{"formula": "palladium tin fluoride PdSnF6", "sg": "R-3", "xc": "mBEEF", "near-Fermi-level density of states (DOS, window half-width ≈ 0.2 eV) [states/eV per atom]": 0.795}
{"formula": "TiW2Si2C5", "sg": "R3m", "case": "uniaxial strain ε = +1% along [0001]", "xc": "optB86b-vdW", "near-Fermi-level density of states (DOS, window half-width ≈ 0.2 eV) [states/eV per atom]": 0.363}
{"formula": "D019 Fe3Sn", "sg": "P63/mmc", "case": "+5.4% shear strain between [11-20] and [0001]", "xc": "PBEsol+SOC", "near-Fermi-level density of states (DOS, window half-width ≈ 0.2 eV) [states/eV per atom]": 0.666, "maximum site-projected spin moment [Bohr magnetons]": 2.370, "maximum absolute m_orb over all atomic sites [Bohr magnetons]": 0.073, "expt.": "unstrained Fe3Sn (P63/mmc): ordered moment = 2.27 μB (single crystal, for Fe, 2 K, SQUID saturation magnetisation per Fe)"}
{"formula": "MnCo5Pd2 intermetallic", "sg": "I4/mmm", "xc": "PBEsol+SOC", "near-Fermi-level density of states (DOS, window half-width ≈ 0.2 eV) [states/eV per atom]": 1.065, "maximum site-projected spin moment [Bohr magnetons]": 3.263, "maximum absolute m_orb over all atomic sites [Bohr magnetons]": 0.096}
{"formula": "B3AlP3As", "sg": "Amm2", "case": "at a pressure of 4.5 GPa", "xc": "DFT (PBEsol)", "near-Fermi-level density of states (DOS, window half-width ≈ 0.2 eV) [states/eV per atom]": 0.077}
{"formula": "zirconium niobium gold nitride Zr2NbAuN", "sg": "P4/mmm", "xc": "DFT (PBEsol)", "near-Fermi-level density of states (DOS, window half-width ≈ 0.2 eV) [states/eV per atom]": 0.596, "G_VRH [GPa]": 78.88, "polycrystalline Young's modulus (Hill) [GPa]": 207.9, "C11 [GPa]": 322.1, "C12 [GPa]": 102.4, "C13 [GPa]": 114.4}
{"formula": "copper molybdenum bromide Cu2MoBr6", "sg": "R-3", "xc": "optB86b-vdW", "near-Fermi-level density of states (DOS, window half-width ≈ 0.2 eV) [states/eV per atom]": 0.499, "near-EF spin polarization [%]": 99.33, "maximum site-projected spin moment [Bohr magnetons]": 1.795}
{"formula": "YNb2Ni2 intermetallic", "sg": "I4/mmm", "xc": "N12", "near-Fermi-level density of states (DOS, window half-width ≈ 0.2 eV) [states/eV per atom]": 1.398}